Formula; Symmetry; Case; Method; Result; expt.
rhombohedral MgGe(BO3)2; No. 148; gap: HSE06; the Bethe-Salpeter equation (on r2SCAN's bands, from HSE06's gap); excitation energy of the lowest bright exciton (using the HSE06 band gap) 5.78 eV; -
cubic CuZr4Se8; No. 216; -; GGA-PBE; mean atomic volume 24.9 A^3/atom; -
tetragonal Tl2ZnSnSe4; No. 121; -; HSEsol; mean atomic volume 26.4 A^3/atom; -
tetragonal Ta2RuPtSn2; No. 115; -; r2SCAN meta-GGA; "volumetric mass density 12.48 g/cm3; signed distance to the hull of all other phases (positive above) 5 meV/atom; cohesion energy 6.20 eV/atom"; -
rhombohedral AlU3O6(OH)6; No. 148; -; r2SCAN+U; "volumetric mass density 6.09 g/cm3; signed distance to the hull of all other phases (positive above) 32 meV/atom"; -
Ni2CoGe; I4/mmm; -; r2SCAN meta-GGA; "volumetric mass density 9.17 g/cm3; signed distance to the hull of all other phases (positive above) 84 meV/atom; cohesion energy 4.59 eV/atom; Fermi-level density of states 0.39 per eV per atom"; -
trigonal Sc(BH4)H2; No. 147; -; GGA-PBE; "volumetric mass density 1.44 g/cm3; signed distance to the hull of all other phases (positive above) 42 meV/atom; cohesion energy 3.24 eV/atom"; -
Zr2Ti2O7; P-1; -; r2SCAN meta-GGA; "largest site-resolved magnetic moment 0.61 μ_B; μ_0M_s 0.00 T; E(lowest non-FM order) − E(FM) -20 meV per magnetic atom"; -
Cs2AlF7; Cmmm; -; r2SCAN meta-GGA; "volumetric mass density 4.10 g/cm3; cohesion energy 3.95 eV/atom"; -
BaFeON; Cmcm; compare: mixture; BEEF-vdW against the same mixture; BEEF-vdW energy relative to the mixture of competing phases 100 meV/atom; -
1144-type CsCaFe4As4; -; -; r2SCAN meta-GGA; mean atomic volume 21.3 A^3/atom; -
orthorhombic ScPdIn2; No. 63; -; r2SCAN meta-GGA; mean atomic volume 20.5 A^3/atom; -
CsSnBi; Imm2; -; PBE0; mean atomic volume 43.8 A^3/atom; -
trigonal La2Pt3Pb2Bi2; No. 156; -; r2SCAN+rVV10; formation enthalpy -0.76 eV/atom; -
trigonal SbAs2Se3Cl3; No. 157; -; r2SCAN+rVV10; formation enthalpy -0.52 eV/atom; -
triclinic Ag2CO3; No. 1; -; PBE+D3; mean atomic volume 13.0 A^3/atom; Ag2CO3 (P21/m): volume = 12.57 Å³/atom (diffraction)
orthorhombic KCuMn3Se4; No. 67; -; r2SCAN meta-GGA; E(lowest non-FM order) − E(FM) -350 meV per magnetic atom; -
rhombohedral NaCu4Te2Se; No. 160; -; r2SCAN meta-GGA; magnetic moment 0.00 Bohr magnetons per atom; -
monoclinic K3BP2; No. 15; -; r2SCAN meta-GGA; clamped-ion permittivity ε∞ computed with the r2SCAN functional 4.05; -
trigonal KBa2Hf2SbO9; No. 164; -; DD-r2SCANH with spin-orbit coupling; theoretical band gap Eg 6.67 eV; -
Na2AlBO4; Pc; -; r2SCAN meta-GGA; mean atomic volume 10.4 A^3/atom; -
rhombohedral Sr3Co2O8; No. 166; -; r2SCAN meta-GGA; mean atomic volume 13.5 A^3/atom; -
LiBeN; P-6m2; -; r2SCAN+rVV10; theoretical band gap Eg 1.66 eV; -
monoclinic LiLa2RhO6; No. 14; double counting: following, kelvin: 600; PBEsol+DMFT at 600 K, paramagnetic; "PM-state E_gap (DMFT) 0.0 eV; DMFT long-time local moment along one axis in the paramagnetic state, maximum over sites 1.3 μ_B; largest equal-time local moment ⟨m_z²⟩^(1/2) from dynamical mean-field theory (DMFT) 1.82 μ_B"; -